Calculated properties

| Formula | Symmetry | Method | Remark | Cell volume per atom [Å³ per atom] | experiment |
|---|---|---|---|---|---|
| Pt<sub>2</sub>CuTi<sub>3</sub> | P4/mmm, #123 | r2SCAN+SOC | - | 14.9 | - |
| CrCs<sub>4</sub>Se<sub>2</sub>S<sub>2</sub> | C2, #5 | GGA-PBEsol | - | 37.1 | - |
| La<sub>4</sub>GeSb | P2<sub>1</sub>/m, #11 | r²SCAN | - | 32.8 | - |
| Cr<sub>9</sub>Mo<sub>4</sub> | R-3m, #166 | PET-OMat-S (machine-learned potential) | - | 13.0 | - |
| AuBiO2 | P21/m | GGA-PBEsol | - | 17.1 | - |
| beta1-Ni<sub>3</sub>Si | - | PET-OMat-S (machine-learned potential) | - | 10.7 | - |
| CdO | Fm-3m | r2SCAN+D3(BJ) | - | 13.0 | volume 12.95 Å³/atom (diffraction) |
| In<sub>3</sub>ScCa<sub>2</sub>O<sub>8</sub> | Cm, #8 | HSE06 | - | 12.4 | - |
| GaZnAu<sub>2</sub>La | I-4m2, #119 | GGA-PBEsol | - | 20.5 | - |
| CuNaRbP | P2<sub>1</sub>/m, #11 | GGA-PBEsol | - | 25.2 | - |
| Pd<sub>6</sub>ScGe<sub>2</sub> | P-62m, #189 | r2SCAN+rVV10 | - | 15.2 | - |
| Na2AgAuTe2 | P-6m2 | MACE-MPA-0 (machine-learned potential) | - | 27.6 | - |
| TiSn<sub>2</sub>S<sub>4</sub>Te<sub>2</sub> | C2/m, #12 | rVV10 | - | 26.5 | - |
| Mo<sub>3</sub>BaTe<sub>3</sub> | P6<sub>3</sub>/m, #176 | r2SCAN+D3(BJ) | - | 25.8 | - |
| Al<sub>2</sub>NiSc | Cmcm, #63 | r²SCAN | - | 15.8 | - |
| Sn<sub>2</sub>Te<sub>3</sub> | R-3m, #166 | LDA | - | 30.3 | - |
| Pb6SeS5 | P-62m | r²SCAN | - | 27.5 | - |
| MnMoSc<sub>2</sub> | P4mm, #99 | GGA-PBEsol | - | 17.4 | - |
| wurtzite HgTe | - | Stillinger-Weber (force field) | - | 33.7 | HgTe (F-43m): volume 33.50 Å³/atom (diffraction) |
| Sn<sub>3</sub>Y<sub>5</sub>LaN<sub>2</sub> | Imm2, #44 | r²SCAN | - | 25.8 | - |
| Ti<sub>2</sub>B | C2/m, #12 | mBEEF | - | 12.9 | - |
| In<sub>3</sub>Mg<sub>2</sub>Ca<sub>3</sub> | Immm, #71 | GGA-PBEsol | - | 25.7 | - |
| PdPt<sub>2</sub>Ca<sub>2</sub>Sr<sub>2</sub> | R3m, #160 | vdW-DF-C09 | - | 24.8 | - |
| GaSc<sub>2</sub>F<sub>9</sub> | P-3m1, #164 | r²SCAN | doubtful: two programs disagree under PBEsol | 15.4 | - |